{"compound": "Ag3Cu3Sn2", "space_group": "Amm2, #38", "method": "DFT (PBE)", "unit-cell parameter a [Å]": 4.529, "lattice parameter b [Å]": 5.894, "unit-cell parameter c [Å]": 10.32, "crystallographic density Dx [g/cc]": 9.057, "average nearest-neighbor distance [Å]": 2.756, "shortest Cu–neighbor distance in the first coordination shell [Å]": 2.642}
{"compound": "LiNbO2", "space_group": "P63/mmc", "method": "r2SCAN meta-GGA", "unit-cell parameter a [Å]": 2.903, "unit-cell parameter c [Å]": 10.44, "crystallographic density Dx [g/cc]": 5.748, "average nearest-neighbor distance [Å]": 2.118, "shortest Li–neighbor distance in the first coordination shell [Å]": 2.112, "maximum first-shell bond length around lithium [Å]": 2.112, "experiment": "a = 2.906, c = 10.447 Å (hexagonal, X-ray powder diffraction)"}
{"compound": "NbW6", "space_group": "Fmmm, #69", "system": "-1% uniaxial strain along [100]", "method": "DFT (PBEsol)", "unit-cell parameter a [Å]": 3.133, "lattice parameter b [Å]": 4.490, "unit-cell parameter c [Å]": 31.54, "crystallographic density Dx [g/cc]": 17.90, "average nearest-neighbor distance [Å]": 2.723, "shortest W–neighbor distance in the first coordination shell [Å]": 2.717}
{"compound": "NaH2As3O9", "space_group": "P-1, #2", "system": "+1% biaxial strain in the (001) plane", "method": "DFT (PBEsol)", "unit-cell parameter a [Å]": 7.320, "lattice parameter b [Å]": 7.637, "unit-cell parameter c [Å]": 7.926, "crystallographic density Dx [g/cc]": 3.676, "average nearest-neighbor distance [Å]": 1.568, "shortest O–neighbor distance in the first coordination shell [Å]": 1.009, "experiment": "NaH2As3O9 (P-1): a = 7.167, b = 7.575, c = 7.85 Å (diffraction structure determination, on the paper's own axes)"}
{"compound": "Ti2SnO6", "space_group": "C222, #21", "method": "DFT (PBE)", "unit-cell parameter a [Å]": 5.780, "lattice parameter b [Å]": 10.31, "unit-cell parameter c [Å]": 6.438, "crystallographic density Dx [g/cc]": 2.687, "average nearest-neighbor distance [Å]": 1.829}
{"compound": "ordered Hf0.5Zr0.5NbO4", "space_group": "P-4m2, #115", "system": "+3% biaxial strain in the (001) plane", "method": "DFT (PBE)", "unit-cell parameter a [Å]": 3.693, "unit-cell parameter c [Å]": 10.19, "crystallographic density Dx [g/cc]": 6.968, "average nearest-neighbor distance [Å]": 2.087, "shortest Nb–neighbor distance in the first coordination shell [Å]": 2.074, "maximum first-shell bond length around niobium [Å]": 2.077}
{"compound": "ordered SnS0.25Se0.5Te0.25", "space_group": "Pmm2, #25", "system": "-1% biaxial strain in the (001) plane", "method": "DFT (PBEsol)", "unit-cell parameter a [Å]": 4.167, "lattice parameter b [Å]": 5.949, "unit-cell parameter c [Å]": 8.551, "crystallographic density Dx [g/cc]": 6.208, "average nearest-neighbor distance [Å]": 2.881, "shortest Sn–neighbor distance in the first coordination shell [Å]": 2.783}
{"compound": "ordered Al0.125In0.125Ga0.75Sb", "space_group": "F-43m, #216", "system": "at 2 GPa", "method": "r2SCAN meta-GGA", "unit-cell parameter a [Å]": 12.24, "crystallographic density Dx [g/cc]": 5.550, "average nearest-neighbor distance [Å]": 2.640, "shortest Al–neighbor distance in the first coordination shell [Å]": 2.657, "maximum first-shell bond length around aluminum [Å]": 2.657, "ΔV/V0 [%]": -3.459}
{"compound": "CdSeO4", "space_group": "Cmcm, #63", "system": "+1.5% uniaxial strain along [100]", "method": "DFT (PBE)", "unit-cell parameter a [Å]": 5.779, "lattice parameter b [Å]": 8.639, "unit-cell parameter c [Å]": 7.317, "crystallographic density Dx [g/cc]": 4.644, "average nearest-neighbor distance [Å]": 1.766, "shortest Cd–neighbor distance in the first coordination shell [Å]": 2.252}
{"compound": "Na4CuVO5", "space_group": "Cmcm, #63", "method": "PBE+U", "unit-cell parameter a [Å]": 9.634, "lattice parameter b [Å]": 5.798, "unit-cell parameter c [Å]": 10.27}
{"compound": "clinoenstatite (MgSiO3)", "space_group": "P21/c", "method": "DFT (PBEsol)", "unit-cell parameter a [Å]": 9.398, "lattice parameter b [Å]": 8.819, "unit-cell parameter c [Å]": 5.175, "crystallographic density Dx [g/cc]": 3.197, "average nearest-neighbor distance [Å]": 1.701, "β (conventional cell) [deg]": 103.5, "experiment": "a = 9.604, b = 8.81, c = 5.175 Å (293 K, powder X-ray diffraction, on the paper's own axes), density 3.192 g/cm³ (monoclinic pyroxene (clinoenstatite))"}
{"compound": "Mg2ScPO2", "space_group": "I4/mmm", "system": "at 4 GPa", "method": "r2SCAN meta-GGA", "unit-cell parameter a [Å]": 3.807, "unit-cell parameter c [Å]": 10.87, "crystallographic density Dx [g/cc]": 3.298, "average nearest-neighbor distance [Å]": 2.132, "shortest O–neighbor distance in the first coordination shell [Å]": 1.992, "maximum first-shell bond length around oxygen [Å]": 2.131}
{"compound": "Sc5Al3N8", "space_group": "Pm", "system": "-2.4% biaxial strain in the (001) plane", "method": "DFT (PBE)", "unit-cell parameter a [Å]": 5.232, "lattice parameter b [Å]": 3.015, "unit-cell parameter c [Å]": 10.30, "crystallographic density Dx [g/cc]": 4.331, "average nearest-neighbor distance [Å]": 2.115, "shortest Al–neighbor distance in the first coordination shell [Å]": 2.025}
{"compound": "La3Ga5VO14", "space_group": "P321, #150", "method": "PBE+U", "unit-cell parameter a [Å]": 8.302, "unit-cell parameter c [Å]": 5.147}
{"compound": "ordered Zn3P1.5As0.5", "space_group": "R-3m, #166", "method": "DFT (PBEsol)", "unit-cell parameter a [Å]": 8.086, "unit-cell parameter c [Å]": 9.688, "crystallographic density Dx [g/cc]": 5.087, "average nearest-neighbor distance [Å]": 2.440}
{"compound": "RhNi2Al6", "space_group": "C2/m, #12", "system": "at 15 GPa", "method": "DFT (PBE)", "unit-cell parameter a [Å]": 7.795, "lattice parameter b [Å]": 5.703, "unit-cell parameter c [Å]": 6.319, "crystallographic density Dx [g/cc]": 4.903, "average nearest-neighbor distance [Å]": 2.380, "Ni-site bond length averaged over the 10 nearest neighbours [Å]": 2.449}
{"compound": "LaF3", "space_group": "Pnma, #62", "system": "-1% uniaxial strain along [100]", "method": "DFT (PBE)", "unit-cell parameter a [Å]": 6.928, "lattice parameter b [Å]": 7.389, "unit-cell parameter c [Å]": 4.592, "crystallographic density Dx [g/cc]": 5.535, "average nearest-neighbor distance [Å]": 2.469, "shortest La–neighbor distance in the first coordination shell [Å]": 2.469, "experiment": "unstrained LaF3 (hexagonal, P-3c1): density 5.9 g/cm³ (298 K)"}
{"compound": "Cu2MnGaSe4", "space_group": "I-4, #82", "system": "-1% uniaxial strain along [001]", "method": "DFT (PBEsol)", "unit-cell parameter a [Å]": 5.546, "unit-cell parameter c [Å]": 11.08, "crystallographic density Dx [g/cc]": 5.534, "average nearest-neighbor distance [Å]": 2.387, "shortest Ga–neighbor distance in the first coordination shell [Å]": 2.427, "maximum first-shell bond length around gallium [Å]": 2.427}
{"compound": "anatase TiO2", "space_group": "I41/amd", "method": "r2SCAN meta-GGA", "unit-cell parameter a [Å]": 3.786, "unit-cell parameter c [Å]": 9.590, "crystallographic density Dx [g/cc]": 3.858, "average nearest-neighbor distance [Å]": 1.937, "experiment": "a = 3.782, c = 9.502 Å (anatase), density 3.84 g/cm³ (anatase, theoretical density)"}
{"compound": "LuS2", "space_group": "P4/nmm", "method": "r2SCAN meta-GGA", "unit-cell parameter a [Å]": 3.794, "unit-cell parameter c [Å]": 7.792, "crystallographic density Dx [g/cc]": 7.080, "average nearest-neighbor distance [Å]": 2.750}
{"compound": "ordered W0.5Mo0.5O3", "space_group": "P4mm, #99", "method": "DFT (PBE)", "unit-cell parameter a [Å]": 5.313, "crystallographic density Dx [g/cc]": 5.382, "average nearest-neighbor distance [Å]": 1.815, "shortest O–neighbor distance in the first coordination shell [Å]": 1.709, "maximum first-shell bond length around oxygen [Å]": 1.908}
{"compound": "HfO2", "space_group": "Pca21", "system": "-1.6% uniaxial strain along [010]", "method": "DFT (PBEsol)", "unit-cell parameter a [Å]": 5.235, "lattice parameter b [Å]": 4.918, "unit-cell parameter c [Å]": 5.042, "crystallographic density Dx [g/cc]": 10.77, "average nearest-neighbor distance [Å]": 2.041, "shortest O–neighbor distance in the first coordination shell [Å]": 2.010, "experiment": "unstrained HfO2 (phase not stated): density 10.2 g/cm³"}
{"compound": "Na6SbBi", "space_group": "P-6m2", "system": "-0.5% uniaxial strain along [1-100]", "method": "DFT (PBE)", "unit-cell parameter a [Å]": 5.407, "unit-cell parameter c [Å]": 9.652, "crystallographic density Dx [g/cc]": 3.173, "average nearest-neighbor distance [Å]": 3.153, "shortest Na–neighbor distance in the first coordination shell [Å]": 3.122, "maximum first-shell bond length around sodium [Å]": 3.541}
{"compound": "MnCoB2", "space_group": "Pmn2_1, #31", "method": "DFT (PBEsol)", "unit-cell parameter a [Å]": 3.010, "lattice parameter b [Å]": 5.220, "unit-cell parameter c [Å]": 3.974, "crystallographic density Dx [g/cc]": 7.206, "average nearest-neighbor distance [Å]": 1.959, "shortest Co–neighbor distance in the first coordination shell [Å]": 2.081}
{"compound": "Mg5Zn2O7", "space_group": "C2/m, #12", "system": "-1.5% biaxial strain in the (100) plane", "method": "DFT (PBE)", "unit-cell parameter a [Å]": 13.26, "lattice parameter b [Å]": 2.978, "unit-cell parameter c [Å]": 7.293, "crystallographic density Dx [g/cc]": 4.523, "average nearest-neighbor distance [Å]": 2.107, "shortest O–neighbor distance in the first coordination shell [Å]": 2.094}
{"compound": "MoReS3Se", "space_group": "P3m1, #156", "method": "PBE+D3(BJ)", "unit-cell parameter a [Å]": 3.172, "unit-cell parameter c [Å]": 24.31, "crystallographic density Dx [g/cc]": 7.172, "average nearest-neighbor distance [Å]": 2.418, "shortest S–neighbor distance in the first coordination shell [Å]": 2.365, "maximum first-shell bond length around sulfur [Å]": 2.406}
{"compound": "ordered HgSe0.5Te0.5", "space_group": "R-3m, #166", "system": "at 0.5 GPa", "method": "DFT (PBE)", "unit-cell parameter a [Å]": 4.205, "unit-cell parameter c [Å]": 20.75, "crystallographic density Dx [g/cc]": 9.529, "average nearest-neighbor distance [Å]": 2.953, "shortest Se–neighbor distance in the first coordination shell [Å]": 2.924, "maximum first-shell bond length around selenium [Å]": 2.924}
{"compound": "KMn8O13", "space_group": "R-3, #148", "method": "PBE+U", "unit-cell parameter a [Å]": 7.837, "unit-cell parameter c [Å]": 14.37}
{"compound": "ordered W0.75Mo0.25Ge0.25Si1.75", "space_group": "I4mm, #107", "system": "+3% biaxial strain in the (110) plane", "method": "DFT (PBE)", "unit-cell parameter a [Å]": 4.621, "unit-cell parameter c [Å]": 16.29, "crystallographic density Dx [g/cc]": 8.760, "average nearest-neighbor distance [Å]": 2.655, "shortest Si–neighbor distance in the first coordination shell [Å]": 2.640, "maximum first-shell bond length around silicon [Å]": 2.810}
{"compound": "clinocervantite (SbO2)", "system": "+1.6% uniaxial strain along [001]", "method": "DFT (PBEsol)", "unit-cell parameter a [Å]": 12.03, "lattice parameter b [Å]": 4.845, "unit-cell parameter c [Å]": 5.483, "crystallographic density Dx [g/cc]": 6.591, "average nearest-neighbor distance [Å]": 2.008, "shortest Sb–neighbor distance in the first coordination shell [Å]": 1.990, "experiment": "SbO2 (C2/c): a = 12.061, b = 4.836, c = 5.383 Å (single crystal, single-crystal X-ray diffraction, on the paper's own axes); unstrained SbO2 (phase not stated): density 6.64 g/cm³ (artificial, from specific gravity)"}
{"compound": "NaLaZr2O6", "space_group": "Imm2, #44", "method": "DFT (PBEsol)", "unit-cell parameter a [Å]": 5.782, "lattice parameter b [Å]": 8.056, "unit-cell parameter c [Å]": 5.729, "crystallographic density Dx [g/cc]": 5.480, "average nearest-neighbor distance [Å]": 2.139, "shortest La–neighbor distance in the first coordination shell [Å]": 2.346}
{"compound": "ordered In0.25Ga0.75N", "space_group": "P3m1, #156", "method": "DFT (PBE)", "unit-cell parameter a [Å]": 3.305, "unit-cell parameter c [Å]": 21.67, "crystallographic density Dx [g/cc]": 6.158, "average nearest-neighbor distance [Å]": 1.985}